Calculated properties

[non-SCC DFTB+LJ (tight binding)] MoS2, sheet, +2.4% biaxial strain in its plane: lowest optical phonon at the zone centre (negative if imaginary) = 479.6 cm⁻¹
[PET-OMat-S (machine-learned potential)] FeZn₁₃ (C2/m): volume = 15 Å³/atom; vs observed: volume 14.66 Å³/atom (293 K, diffraction)